DFT results

LDA predicts that a sheet of PdTaVS6 has a formation energy of -0.73 eV per atom.
PBEsol predicts that La2Mn2N3Cl3 (P-6m2) (remark: doubtful: it includes the strain energy of another functional's geometry) has a formation energy of -0.89 eV per atom.
SevenNet-0+D3(BJ) (machine-learned potential) gives Zr3GeO8 (P-4m2) a formation energy of -2.86 eV per atom.
PBE gives ordered Hf0.5Ti0.5O2 (P-4m2) (remark: doubtful: it includes the strain energy of another functional's geometry) a formation energy of -3.13 eV per atom. As measured, HfTiO4 (orthorhombic alpha-PbO2 type, disordered, Pbcn) has a formation enthalpy of -2034 kJ/mol (powder, 298 K, oxide-melt solution calorimetry with tabulated oxide enthalpies).